Q: What does GGA-PBEsol give for ZrAuPb2 [P4/nmm]?
A: The mean atomic volume is 22.8 Å^3/atom.

Q: What does GGA-PBE give for monoclinic Li2ZrO3 [C2/c]?
A: The mean atomic volume is 10.4 Å^3/atom.

Task: estimate the GGA-PBEsol result for Ga2Al2N3Sb [Pm].
Answer: mean atomic volume 14.7 Å^3/atom

Task: estimate the revPBE result for columbium.
Answer: mean atomic volume 18.5 Å^3/atom
In experiments on it, the volume is 18.56 Å³/atom (diffraction).

Task: estimate the PET-MAD-S 1.6 (machine-learned potential) result for hafnium zirconate [P4/mmm] (4 GPa).
Answer: mean atomic volume 10.7 Å^3/atom

Task: estimate the GGA-PBEsol result for Ga3P2N [Cc].
Answer: mean atomic volume 16.7 Å^3/atom

Task: estimate the LDA result for Pb5Sn2S5Se2 [R3m].
Answer: mean atomic volume 24.8 Å^3/atom

Task: estimate the rev-vdW-DF2 result for ReSSe [P-3m1].
Answer: mean atomic volume 18.5 Å^3/atom

Q: What does PET-OMat-S (machine-learned potential) give for MnFeNi [I4mm] (+0.75% uniaxial strain along [001]) (remark: not the ground state)?
A: The mean atomic volume is 11.3 Å^3/atom.

Task: estimate the SevenNet-l3i5 (machine-learned potential) result for TaMoCN [P3m1].
Answer: mean atomic volume 11.1 Å^3/atom

Q: What does GGA-PBE give for 3C-carborundum?
A: The mean atomic volume is 10.5 Å^3/atom.
Experimentally, it has a volume of 10.35 Å³/atom (diffraction).

Q: What does r²SCAN give for GeSnN2 [R-3m] (2.5 GPa)?
A: The mean atomic volume is 12.7 Å^3/atom.

Task: estimate the vdW-DF result for intermetallic Pd2InAl3 [Fmm2].
Answer: mean atomic volume 18.6 Å^3/atom

Q: What does LDA give for zinc silicon nitride [P-6m2]?
A: The mean atomic volume is 11.1 Å^3/atom.

Q: What does LDA give for barium copper fluoride (BaCuF4) [Cmc2_1] (uniaxially strained by -1% along [001]) (remark: doubtful)?
A: The mean atomic volume is 13.1 Å^3/atom.
Measurements on unstrained BaCuF4 (Cmc21) find a volume of 14.46 Å³/atom (diffraction).

Task: estimate the LDA result for β-Ge3N4 [P63/m] (started as P63/m).
Answer: mean atomic volume 12.3 Å^3/atom

Q: What does SevenNet-l3i5 (machine-learned potential) give for intermetallic Fe4Co3Pd [Im-3m] (uniaxially strained by +3% along [111])?
A: The mean atomic volume is 12.6 Å^3/atom.

Q: What does SCAN give for zinc-blende CdTe [F-43m] (+2.4% biaxial strain in the (001) plane)?
A: The mean atomic volume is 35.0 Å^3/atom.
Experiment gives unstrained CdTe (F-43m) a volume of 34.01 Å³/atom (diffraction).

Task: estimate the GGA-PBE result for manganese ruthenium arsenide (MnRuAs) [P-62m].
Answer: mean atomic volume 14.8 Å^3/atom
As measured, MnRuAs (P-62m) has a volume of 14.76 Å³/atom (diffraction).

Q: What does GGA-PBEsol give for H2CuSiO4 [Pm]?
A: The mean atomic volume is 7.6 Å^3/atom.
As measured, H2CuSiO4 (R-3) has a volume of 9.92 Å³/atom (diffraction).

Q: What does SevenNet-l3i5 (machine-learned potential) give for manganese monoselenide [Fm-3m] (remark: not the ground state)?
A: The mean atomic volume is 19.8 Å^3/atom.
Experiment gives MnSe (Fm-3m) a volume of 20.66 Å³/atom (diffraction).

Q: What does vdW-DF-C09 give for CdCl2-type CoCl2 [R-3m] (+1.6% uniaxial strain along [11-20])?
A: The mean atomic volume is 18.4 Å^3/atom.
Experiment gives unstrained CoCl2 (R-3m) a volume of 21.09 Å³/atom (diffraction).

Q: What does GGA-PBEsol give for CsCl-type LiAu [Pm-3m] (remark: doubtful)?
A: The mean atomic volume is 14.7 Å^3/atom.

Q: What does GGA-PBE give for intermetallic PdAuSn8 [C222] (biaxially strained by +1.5% in the (100) plane)?
A: The mean atomic volume is 25.9 Å^3/atom.

Task: estimate the r²SCAN+rVV10 result for TaPtSe4 [P2/m].
Answer: mean atomic volume 22.9 Å^3/atom

Q: What does Buckingham (force field) give for titanium(IV) oxide [P3_221] (biaxially strained by -0.8% in the (0001) plane)?
A: The mean atomic volume is 21.3 Å^3/atom.
As measured, unstrained TiO2 (P42/mnm) has a volume of 10.41 Å³/atom (diffraction).

Task: estimate the PET-MAD-S 1.6 (machine-learned potential) result for beta-silver orthovanadate.
Answer: mean atomic volume 15.2 Å^3/atom
Experiment gives Ag3VO4 (C2/c) a volume of 14.55 Å³/atom (153 K, diffraction).

Q: What does GGA-PBEsol give for lanthanum platinum arsenide (La3Pt3As4) [I-43d]?
A: The mean atomic volume is 21.8 Å^3/atom.

Task: estimate the GGA-PBEsol result for Cd3SeTe2 [I-4m2] (-1.2% uniaxial strain along [100]).
Answer: mean atomic volume 32.0 Å^3/atom

Task: estimate the revPBE result for intermetallic MnCo3 [P4/mmm].
Answer: mean atomic volume 11.9 Å^3/atom

Q: What does r²SCAN+SOC give for wurtzite lanthanum mononitride?
A: The mean atomic volume is 21.9 Å^3/atom.
Measurements on LaN (Fm-3m) find a volume of 18.62 Å³/atom (diffraction).

Task: estimate the MACE-MPA-0 (machine-learned potential) result for Ba3HfTi2O9 [Amm2] (+1% uniaxial strain along [001]).
Answer: mean atomic volume 14.0 Å^3/atom